Calculated properties

Calculations on the (10-10) facet of trigonal LaScPt2Ge2 (P-3m1, no. 164) (film thickness 15.1 Å) with v2-sregTM yield an electronic density of states near the Fermi level (within about 0.2 eV) of 0.516 states/eV per atom.
With DFT (PBEsol), we obtain for tetragonal MnPd3Al4 (P4/mmm, no. 123) an electronic density of states near the Fermi level (within about 0.2 eV) of 0.485 states/eV per atom, a spin polarisation of the electronic states near the Fermi level of -37.74 %, a shear modulus (VRH average) of 64.21 GPa, an isotropic Young's modulus in the Voigt–Reuss–Hill (VRH) scheme of 170.6 GPa, an elastic stiffness constant C11 of 221.9 GPa and an elastic stiffness constant C12 of 146.5 GPa.
Calculations on Fe3Ge (Fm-3m) with MGGAC yield an electronic density of states near the Fermi level (within about 0.2 eV) of 0.865 states/eV per atom, a mean Fermi velocity ⟨vF⟩ of 3.313 10⁵ m/s, a spin polarisation of the electronic states near the Fermi level of -59.62 % and a highest spin moment of any atom of 2.707 μ_B. When Fe3Ge (Pm-3m) is measured, the ordered moment is 2.2 μB (for Fe, by magnetisation measurements).
With MS-PBEl, we obtain for the (100) surface of Hf2RuGe2 (P4/mbm) (12.8 Å film) an electronic density of states near the Fermi level (within about 0.2 eV) of 0.566 states/eV per atom.
Calculations on the (11-20) facet of rhombohedral Zr2AlC (R-3m, no. 166) (film thickness 8.2 Å) with HSEsol yield an electronic density of states near the Fermi level (within about 0.2 eV) of 0.504 states/eV per atom.
With r2SCAN meta-GGA, we obtain for the (10-10) facet of rhombohedral YAu4Zn3 (R-3m, no. 166) (film thickness 5.1 Å) an electronic density of states near the Fermi level (within about 0.2 eV) of 0.449 states/eV per atom.
Calculations on the (100) facet of tetragonal ordered Hf0.5Ti1.5P (I4mm, no. 107) (film thickness 7.2 Å) with DFT (PBEsol) yield an electronic density of states near the Fermi level (within about 0.2 eV) of 1.088 states/eV per atom.
With BEEF-vdW, we obtain for a (001) thin film of La3RhSe2 (ca. 9 Å thick, in the ordered crystal's own setting) an electronic density of states near the Fermi level (within about 0.2 eV) of 1.068 states/eV per atom.
Calculations on the (100) surface of SrRh2SiAs (I4mm) (6.2 Å film) with DFT (PBEsol) yield an electronic density of states near the Fermi level (within about 0.2 eV) of 0.504 states/eV per atom.
Calculations on the (110) facet of tetragonal Mg5Hf3 (P4/mmm, no. 123) (film thickness 11.0 Å) with r2SCAN meta-GGA yield an electronic density of states near the Fermi level (within about 0.2 eV) of 0.686 states/eV per atom.
Calculations on a (11-20) thin film of Ba2MgAu6Al (about 10 Å thick, orientation given in the ordered crystal's axes, with platinum in place of the outermost gold) with r2SCAN meta-GGA yield an electronic density of states near the Fermi level (within about 0.2 eV) of 0.321 states/eV per atom.
Calculations on the (001) facet of monoclinic Nb2Co7 (C2/m, no. 12) (film thickness 17.5 Å) with DFT (PBEsol) yield an electronic density of states near the Fermi level (within about 0.2 eV) of 1.407 states/eV per atom, a spin polarisation of the electronic states near the Fermi level of -43.99 % and a highest spin moment of any atom of 1.477 μ_B.
With TASK, we obtain for the (100) facet of tetragonal Ni3Si (I4/mmm, no. 139) (film thickness 5.2 Å) an electronic density of states near the Fermi level (within about 0.2 eV) of 1.131 states/eV per atom.
With r2SCAN meta-GGA, we obtain for the (110) facet of tetragonal Ru4AuAl5 (P4/mmm, no. 123) (film thickness 6.4 Å) an electronic density of states near the Fermi level (within about 0.2 eV) of 0.687 states/eV per atom.
Calculations on the (100) surface of MgPt2Al (I4/mmm) (4.1 Å film) with vdW-DF-cx (remark: doubtful) yield an electronic density of states near the Fermi level (within about 0.2 eV) of 0.475 states/eV per atom.
Calculations on a (100) thin film of BaInP (about 8 Å thick, orientation given in the ordered crystal's axes, with calcium in place of the outermost barium) with HSE06 hybrid DFT yield an electronic density of states near the Fermi level (within about 0.2 eV) of 0.206 states/eV per atom.
With HSE06 hybrid DFT, we obtain for the (001) facet of orthorhombic VW4Si10 (Fmmm, no. 69) (film thickness 11.3 Å) an electronic density of states near the Fermi level (within about 0.2 eV) of 0.376 states/eV per atom.
Calculations on the (10-10) facet of trigonal TaW4Mo (P-3m1, no. 164) (film thickness 11.7 Å) with HSE06 hybrid DFT yield an electronic density of states near the Fermi level (within about 0.2 eV) of 0.454 states/eV per atom.
Calculations on the (110) facet of tetragonal Mo8Ru (I4/mmm, no. 139) (film thickness 19.8 Å) with r2SCAN meta-GGA yield an electronic density of states near the Fermi level (within about 0.2 eV) of 0.938 states/eV per atom.
With r2SCAN meta-GGA, we obtain for the (0001) surface of Ca3Sn (P63/mmc) (8.3 Å film) an electronic density of states near the Fermi level (within about 0.2 eV) of 0.437 states/eV per atom.
Calculations on a (110) film of WIr2Ga (about 10 Å thick) with HSE06 hybrid DFT yield an electronic density of states near the Fermi level (within about 0.2 eV) of 0.439 states/eV per atom.
With DFT (PBEsol), we obtain for a (10-11) film of Sr4In2Ga (about 14 Å thick (on the ordered crystal's own axes)) an electronic density of states near the Fermi level (within about 0.2 eV) of 0.979 states/eV per atom.
Calculations on the (110) facet of tetragonal Ti2W (I4/mmm, no. 139) (film thickness 13.5 Å) with r2SCAN+SOC yield an electronic density of states near the Fermi level (within about 0.2 eV) of 1.483 states/eV per atom.
Calculations on the (010) surface of MgY3Ir3Zn2 (Amm2) (18.3 Å film) with r2SCAN meta-GGA yield an electronic density of states near the Fermi level (within about 0.2 eV) of 0.411 states/eV per atom.
With r2SCAN+rVV10, we obtain for tetragonal CaPtZnAl2 (I4mm, no. 107) an electronic density of states near the Fermi level (within about 0.2 eV) of 0.456 states/eV per atom.
Calculations on a (0001) thin film of CoCu4 (film thickness ~10 Å, {111}-oriented with respect to the parent cubic axes) with LDA (VWN) yield an electronic density of states near the Fermi level (within about 0.2 eV) of 0.630 states/eV per atom, a spin polarisation of the electronic states near the Fermi level of -41.92 % and a highest spin moment of any atom of 1.455 μ_B.
Calculations on rhombohedral Pd2Te3 (R-3m, no. 166) with optB88-vdW yield an electronic density of states near the Fermi level (within about 0.2 eV) of 0.400 states/eV per atom.
With HISS, we obtain for a two-dimensional (2D) nanosheet of orthorhombic MoReSe4 (Pmmn, no. 59) (2-layer-thick film) an electronic density of states near the Fermi level (within about 0.2 eV) of 0.341 states/eV per atom.
With MS1, we obtain for tetragonal Hf3Ge2 (P4/mbm, no. 127) an electronic density of states near the Fermi level (within about 0.2 eV) of 0.704 states/eV per atom.
Calculations on the (010) surface of Mo2SiGe3 (Cm) (6.5 Å film) with HSE06 hybrid DFT yield an electronic density of states near the Fermi level (within about 0.2 eV) of 0.516 states/eV per atom.
With optPBE-vdW, we obtain for the (11-20) surface of LaFe2Si (R-3m) (6.1 Å film) an electronic density of states near the Fermi level (within about 0.2 eV) of 1.071 states/eV per atom, a spin polarisation of the electronic states near the Fermi level of -7.64 % and a highest spin moment of any atom of 2.056 μ_B.
With HSE06 hybrid DFT, we obtain for the (001) facet of tetragonal NbNi2 (I4/mmm, no. 139) (film thickness 7.8 Å) an electronic density of states near the Fermi level (within about 0.2 eV) of 0.720 states/eV per atom.